Computed values

[DFT-PBEsol] Ti₂ZnGa (P4/mmm, no. 123): C13 = 111.5 GPa, C33 = 168.2 GPa, C44 = 116.4 GPa, Poisson's ratio (Voigt–Reuss–Hill average) = 0.299, speed of sound (longitudinal, polycrystalline) = 5.665 km/s, aggregate shear-wave velocity V_S = 3.034 km/s
[DFT-PBEsol] Na₂CdPb (F-43m, no. 216): E_form = -0.16 eV/atom
[HISS] Pb4SiGe3 (R3m): density of states within about 0.2 eV of the Fermi energy = 0.309 states/eV per atom
[N12] pyrite-type platinum diantimonide: density of states within about 0.4 eV of the Fermi energy = 0.205 states/eV per atom
[MACE-MPA-0 (machine-learned potential)] Pb4Ge3Sn (P3m1): E_form = 0.26 eV/atom
[DFT-r2SCAN] MgPdO₃ (R-3, no. 148): CBM effective mass = 1.90 m₀
[B3PW91] CsTl₂InCl₆ (R3, no. 146): computed energy band gap = 4.98 eV
[DFT-PBEsol] TiFe₂Cr (P4/mmm, no. 123): atomic volume = 11.6 Å³/atom
[PET-OMAD-S (machine-learned potential)] ZrCu₂In (Fm-3m, no. 225), at 2 GPa: G_VRH = 49.72 GPa, aggregate Young's modulus Y (VRH) = 132.2 GPa, C11 = 168.6 GPa, C12 = 109.1 GPa, C44 = 70.17 GPa, Poisson's ratio (Voigt–Reuss–Hill average) = 0.329
[DFT (LDA)] ZrGa2Ge (P4/mmm) (remark: without LO-TO splitting): maximum zone-center phonon frequency (no LO-TO splitting) = 222 cm^-1
[DFT-PBEsol] L12 TaCo3 (Pm-3m), -0.75% biaxial strain in the (001) plane: atomic volume = 11.5 Å³/atom [observed: unstrained TaCo3 (Pm-3m): volume = 12.36 Å³/atom (diffraction)]
[DFT-r2SCAN] SrCa₂Cd (P4mm, no. 99): volumetric mass density = 3.038 g cm⁻³, avg. NN distance r_NN = 3.508 Å, lattice constant a = 4.003 Å, cell length c = 9.560 Å, average Cd-site bond length (8 nearest neighbors) = 3.402 Å
[DD-RSH-CAM+SOC] MgCdZn2O4 (P-42m): computed lowest direct band-gap energy E_dir = 3.775 eV
[AM05] titanium(IV) nitride (Ti₃N₄) (R-3m, no. 166): E_form = -1.56 eV/atom
[r2SCAN+SOC] CsCl-type AuMg, +2.25% biaxial strain in the (001) plane, other dimensions held: density of states within about 0.2 eV of the Fermi energy = 0.280 states/eV per atom, mean magnitude of the group velocity on the Fermi surface = 13.44 10⁵ m/s, strain energy = 10.06 meV/atom, average in-plane stress (σ_xx + σ_yy)/2 (tensile > 0) = 3.788 GPa
[DFT-PBEsol] La₂Au (Fm-3m, no. 225): lowest zone-center optical phonon frequency (negative if imaginary) = 64.78 cm^-1
[WC] Be₃ZnTe₄ (P-43m, no. 215): atomic volume = 23.5 Å³/atom
[HSE03] TiRh3 (Pm-3m), -3% uniaxial strain along [111]: computed energy band gap = 0.00 eV [observed: unstrained TiRh3 (Pm-3m): band gap = 0 eV (a metal, no gap)]
[r2SCAN+rVV10] TiVGe (P4/nmm, no. 129): E_form = -0.64 eV/atom
[PET-OMat-S (machine-learned potential)] K₂CaTiS₄ (P2/m, no. 10): bulk modulus B = 43 GPa
[DFT-PBEsol] Mg₂CdNd (Fm-3m, no. 225): volumetric mass density = 5.400 g cm⁻³, avg. NN distance r_NN = 3.124 Å, lattice constant a = 7.214 Å, mean separation ⟨d⟩ between magnesium and its 8 closest neighbors = 3.124 Å, mean separation ⟨d⟩ between cadmium and its 8 closest neighbors = 3.124 Å
[DFT-r2SCAN] CaLaZr₂O₆ (R32, no. 155): atomic volume = 13.6 Å³/atom
[HSE06+D3] CH4 (I-43m), at 0.5 GPa (remark: doubtful: two programs disagree under rVV10): lowest zone-center optical phonon frequency (negative if imaginary) = 176.0 cm^-1
[DFT-r2SCAN] LuPd (Cmcm, no. 63), on the lattice of YPd (remark: without LO-TO splitting): maximum zone-center phonon frequency (no LO-TO splitting) = 131 cm^-1
[DFT (LDA)] In4SbPBi2 (I-4): aggregate shear-wave velocity V_S = 1.805 km/s, θ_D^el = 188.2 K
[DFT-r2SCAN] Sn₃Ge₃SeSTe₄ (Cm, no. 8): θ_D^el = 196.8 K
[DFT-HSE06] V₂In (I4/mmm, no. 139), +3% uniaxial strain along [001], other dimensions held: computed energy band gap = 0.00 eV
[PET-OMat-S (machine-learned potential)] M'-LuTaO4 (P2/c), +2.4% biaxial strain in the (100) plane, other dimensions held: strain energy = 13.47 meV/atom, average in-plane stress (σ_xx + σ_yy)/2 (tensile > 0) = 7.013 GPa
[DFT-PBEsol] K₂Na₃H₅ (C2/m, no. 12): ε_s = 8.9
[r2SCAN+D4] AgAuZnCl4 (I-4): E_form = -0.76 eV/atom
[PET-OMat-S (machine-learned potential)] V₉Ti₂Re (Cmmm, no. 65), +3% biaxial strain in the (010) plane: strain energy = 9.209 meV/atom, average in-plane stress (σ_xx + σ_yy)/2 (tensile > 0) = 3.279 GPa
[MACE-MPA-0 (machine-learned potential)] CsScCdBr₆ (P312, no. 149): G_VRH = 5.21 GPa, aggregate Young's modulus Y (VRH) = 13.61 GPa, C11 = 23.45 GPa, C12 = 9.93 GPa, C13 = 7.40 GPa, C33 = 14.00 GPa